| Formula | Space group | Case | expt. | Theory | Remark | Result |
|---|---|---|---|---|---|---|
| HfTiSi4 | Amm2 | +3% biaxial strain in the (001) plane | - | PBE | - | a 3.725 angstrom; b 3.721 angstrom; c-axis length 13.81 angstrom; ρ 5.876 g cm⁻³; mean nearest-neighbor separation 2.597 angstrom; min. Si–1NN distance 2.449 angstrom |
| Sn2C | No. 74 | - | - | PBEsol | - | ρ 6.788 g cm⁻³; mean nearest-neighbor separation 2.075 angstrom; a 2.806 angstrom; b 13.79 angstrom; c-axis length 6.309 angstrom; first-shell ⟨d⟩ at the Sn site 2.332 angstrom |
| MoReTe4 | No. 187 | at a pressure of 3 GPa | - | PBEsol | doubtful: the k-mesh, or the interpolation on it, may be too coarse | density of states at the Fermi energy 0.655 states/eV per atom |
| CuGeO2 | P4/nmm | - | - | rVV10 | - | c33 28.22 GPa; c44 3.12 GPa; ν (Hill average) 0.329 |
| SiO2 | No. 5 | -1% equibiaxial strain in (001) | unstrained SiO2 (P3221): volume = 12.55 Å³/atom (diffraction) | non-SCC DFTB (tight binding) | - | V/N 16.0 Å³/atom |
| MgZnSe2 | No. 160 | - | - | HSE06@PBE | - | calculated band gap 2.63 eV |
| Ba2ZrTiO6 | P4/mmm | -2.4% biaxial strain in the (100) plane | - | PET-OMat-S (machine-learned potential) | - | E(ε) − E(0) 17.04 meV/atom; mean in-plane stress σ_∥ (positive = tensile) -8.383 GPa |
| BiScO3 | No. 161 | biaxially strained by -1.5% in the (0001) plane, cell otherwise fixed | - | PBEsol | - | calculated minimum direct band gap 3.114 eV |
| HfNbNO3 | No. 4 | -1% equibiaxial strain in (001) | - | r2SCAN | doubtful | electron effective mass 2.05 m0 |
| Ba2SrTi3O9 | No. 65 | +1% equibiaxial strain in (001) | - | PBEsol | - | electron effective mass 0.57 m0 |
| NiWO4 | No. 13 | +0.75% equibiaxial strain in (001) | unstrained NiWO4 (P2/c): volume = 10.65 Å³/atom (diffraction) | PET-OMat-S (machine-learned potential) | - | V/N 11.3 Å³/atom |
| In2Al3Sb5 | No. 160 | - | - | PBE | - | electron effective mass 0.03 m0 |
| CuI | P4/nmm | -1% uniaxial strain along [110] | - | PBE+D3(BJ) | - | frequency of the lowest Γ-point optical mode (negative values denote imaginary frequencies) 18.35 cm^-1 |
| NaLaTi2O6 | No. 123 | - | - | MACE-MPA-0 (machine-learned potential) | - | compression modulus 189 GPa |
| CrVPt2Cd2 | R3m | - | - | PBE | not the ground state | ρ 9.835 g cm⁻³; mean nearest-neighbor separation 2.667 angstrom; a 4.425 angstrom; c-axis length 21.45 angstrom; average distance from the V site to its 10 nearest neighbors 2.952 angstrom |
| BaCa2S3 | P-3m1 | - | - | PBE0@PBE | - | calculated band gap 3.69 eV |